1. tetragonal Li2Nb2FeRuPb2 in No. 115, 1 + 1 superlattice: rSCAN (remark: doubtful: it includes the strain energy of another functional's geometry) formation energy 0.0 eV per atom
2. hexagonal MoAl5 in No. 182: r2SCAN volume 15 Å³ per atom [experiment: volume 15.43 Å³/atom (diffraction)]
3. monoclinic IrRhCo8 in No. 10, 1 + 1 superlattice: LDA net magnetic moment 1.2 μB per atom
4. GaVO4 in I-4: PBEsol volume 20 Å³ per atom
5. monoclinic SrY2Se2S2 in No. 10, 1 + 1 superlattice: HSE06 formation energy -2.3 eV per atom
6. rhombohedral Lu4Sb2BiAs in No. 166, 1 + 1 superlattice: LDA density of states within about 0.4 eV of the Fermi level 0.180 states/eV per atom
7. cubic CoNi3S4 in No. 215: r2SCAN+rVV10 volume 16 Å³ per atom
8. L11 PtCu: PET-OMat-S (machine-learned potential) volume 14 Å³ per atom
9. monoclinic Eu2HFCl2 in No. 11, 2 + 2 superlattice: HSEsol net magnetic moment 2.3 μB per atom
10. trigonal KNaCd2Sb2 in No. 164: PBEsol volume 29 Å³ per atom
11. trigonal Ni2In3 in No. 164: PET-OMat-S (machine-learned potential) formation energy -0.2 eV per atom [experiment: formation enthalpy -104 kJ/mol (at 298 K)]
12. triclinic Zn2SiGeP2Sb2 in No. 1, 2 + 2 superlattice: PBEsol formation energy -0.1 eV per atom